DFT results

Compound & Symmetry & Case & Method & Remark & Result & lab value \\
\hline
Sr2AgHgBi2 & P3m1 & +1.5% biaxial strain in the (0001) plane & DFT (r2SCAN) & - & lattice strain Δd/d_0 of the (0001) planes -1.558 % & - \\
Ag2AsO6P & #12 & - & DFT (r2SCAN) & - & conduction-band effective mass 0.45 m_0 & - \\
FO4SeTl3 & #140 & +2.4% uniaxial strain along [001] & HSE06@PBE & - & calculated band gap E_g 4.0 eV & - \\
AuCuIn2Bi4 & P3m1 & +0.5% biaxial strain in the (0001) plane & DFT-LDA & - & density of states within about 0.2 eV of the Fermi energy 0.499 states/eV per atom & - \\
Mo5Ta2Ti & #139 & - & PET-MAD-S 1.6 (machine-learned potential) & - & lowest Γ-point phonon frequency excluding acoustic modes (imaginary reported as negative) 124.9 cm^-1 & - \\
Br6K2Sn & #87 & - & DFT (PBEsol) & - & formation energy per atom -1.3 eV/atom & Br6K2Sn (P21/c): formation enthalpy = -1214 kJ/mol, or -1.398 eV per atom (at 298 K, by solution calorimetry) \\
NbSiSe & P4/nmm & -1.6% biaxial strain in the (001) plane & PBEsol+DMFT & - & maximum dynamically screened moment of a d shell in the paramagnetic state 0.077 Bohr magnetons; max. d-shell μ_inst 1.704 Bohr magnetons; mass enhancement factor 1.092 & - \\
Fe2Mn3Pt2Ni & Pmm2 & +1.5% biaxial strain in the (001) plane & DFT (PBEsol) & - & mean atomic volume 12 Å3/atom & - \\
Cu2Pd5 & #12 & - & EAM (force field) & - & bulk modulus K 176 GPa & - \\
C3H9In & P42/n & - & r2SCAN+D3(BJ) & without LO-TO splitting & maximum zone-center phonon frequency (no LO-TO splitting) 3156 cm^-1 & - \\
Ir2Nb3Zr3 & #25 & - & CHGNet 0.3.0 (machine-learned potential) & - & mean atomic volume 19 Å3/atom & - \\
LuRuZn4 & #216 & - & PBEsol+DMFT & - & maximum dynamically screened moment of a d shell in the paramagnetic state 0.179 Bohr magnetons; max. d-shell μ_inst 1.446 Bohr magnetons; mass enhancement factor 1.145 & - \\